According to optB88-vdW, CdHgS₂ in I-42d (+1.5% biaxial strain in the (100) plane) has a calculated smallest direct gap of 0.167 eV.
At the DD-r²SCANH level, Ba2SrO3 in Immm shows a calculated smallest direct gap of 4.626 eV.
At the r²SCAN level, CdInAlO₄ in Imma (on the lattice of MgInAlO4) shows a calculated smallest direct gap of 2.399 eV.
At the HSE level, Mg5S4Se in R3m shows a calculated smallest direct gap of 3.728 eV and a hole effective mass (harmonic mean over directions) of 0.704 m_e.
At the optB88-vdW level, Sc₂PbSnO₆ in R3 (+1% biaxial strain in the (0001) plane) shows a calculated smallest direct gap of 2.218 eV.
At the HISS level, MgCdIn₄O₈ in F-43m shows a calculated smallest direct gap of 4.022 eV.
According to DD-RSH-CAM, Al₃P₂As in I-4m2 (+3% biaxial strain in the (001) plane, other dimensions held) has a calculated smallest direct gap of 2.694 eV.
According to HSE, Mg₂Cd₃S₃Te₂ in R3m (+0.8% uniaxial strain along [11-20]) has a calculated smallest direct gap of 1.020 eV, an energy difference ΔE with respect to the unstrained lattice of 0.270 meV atom⁻¹ and a uniaxial stress (tension positive) of 0.382 GPa.
According to r²SCAN, GeIBr in Pmn2₁ has a calculated smallest direct gap of 2.081 eV.
According to MS0, Ag₂PbI₄ in C2/m has a calculated smallest direct gap of 2.445 eV.
At the DD-r²SCANH level, Zn₂SSe in P3m1 shows a calculated smallest direct gap of 3.044 eV.
At the HISS level, HfSnS₃Se in Pm shows a calculated smallest direct gap of 1.962 eV.
According to M06-SX, NaSr₂LaSe₄ in P2/m (-1.5% biaxial strain in the (001) plane, other dimensions held) has a calculated smallest direct gap of 2.413 eV.
According to HSE, MgGeN₂O₈ in C2/m has a calculated smallest direct gap of 3.906 eV.
According to GGA-PBEsol, BeZn3Se4 in Pm has a calculated smallest direct gap of 1.750 eV.
According to HSE, K₃NaTe₂ in P-4m2 has a calculated smallest direct gap of 2.859 eV.
At the r²SCAN level, SrV2O6 in C2/m shows a calculated smallest direct gap of 2.963 eV.
At the HSE level, HgMoO4 in C2/c shows a calculated smallest direct gap of 3.803 eV.
According to r²SCAN+D3(BJ), α-Bi₂SeO₅ in Aem2 (+3% biaxial strain in the (001) plane) has a calculated smallest direct gap of 3.605 eV.
At the GGA-PBEsol level, MgHgZn₃S₅ in R3m shows a calculated smallest direct gap of 0.943 eV.
At the HSE level, SrMg₃O₄ in Pm-3m shows a calculated smallest direct gap of 3.781 eV.
According to r²SCAN+rVV10, BaPbCdO₂Br₂ in Cm has a calculated smallest direct gap of 3.116 eV.
At the GW (G₀W₀@r²SCAN) level, AlB₂N₃ in Cmc2₁ (at 12 GPa) shows a calculated smallest direct gap of 6.639 eV.
In the lab, In0.5Al0.5P (zincblende random alloy, F-43m) shows a smallest direct gap of 2.6 eV (film, low-temperature optical absorption). At the HSE level, InAlP2 in P-4m2 (at 1.5 GPa) shows a calculated smallest direct gap of 2.107 eV.